Formula; Symmetry; System; Theory; Remark; Result; experimental value
PdAu4In; C2/m; (100) surface, 4.3 Å film; r2SCAN; -; surface energy per unit area 1.06 J/m^2; -
(0001)-oriented Ca4Pt3 surface; R-3m; 7.9 Å slab; r²SCAN+SOC; -; DOS near EF (about ±0.2 eV) 0.228 states/eV per atom; -
BaCl2H2O7; C2/c; substitutional tellurium on the chlorine site, site fraction 1/4; AM05; doubtful: it includes the strain energy of another functional's geometry; ΔE_sub -1.61 eV; -
FeMn4Ni5; C2/m; -; PBEsol+DMFT; -; "largest long-lived d-shell local moment in the paramagnetic state 3.538 Bohr magnetons; maximum instantaneous local moment of a d shell 3.690 Bohr magnetons"; -
ZnGa2Se4; Fd-3m; -; LDA; -; volume per atom 20.9 Å³ per atom; -
(11-20)-oriented MgPd4Sn2Sr surface; R-3m; 6.8 Å slab; HSE06; doubtful; DOS near EF (about ±0.2 eV) 0.336 states/eV per atom; -
(110)-oriented CoGaGeRu surface; F-43m; 4.2 Å slab; PBEsol; -; "DOS near EF (about ±0.2 eV) 1.265 states/eV per atom; spin polarization near the Fermi level -54.13 %; largest atomic spin magnetic moment 0.831 Bohr magnetons"; -
Sb2Se3 (antimony(III) selenide); P21/c; -; TM; -; calculated energy gap 0.81 eV; Sb2Se3 (orthorhombic, (Sb2Se3)n ribbons along c, Pnma): band gap 1.29 eV (single crystal, 300 K, optical absorption)
Al2RhRu; P4/mmm; -; HSE06; -; volume per atom 13.1 Å³ per atom; -
Cd8SeTe7; P3m1; -; r2SCAN; -; "a-axis length 4.598 angstrom; c lattice constant 30.10 angstrom"; -
(110)-oriented Cu4Pd5W surface; P4/mmm; 7.9 Å slab; HISS; doubtful: it includes the strain energy of another functional's geometry; surface energy per unit area 1.66 J/m^2; -
(010)-oriented C4HfMoZr2 surface; C2/m; 8.1 Å slab; HSE12; -; calculated energy gap 0.00 eV; -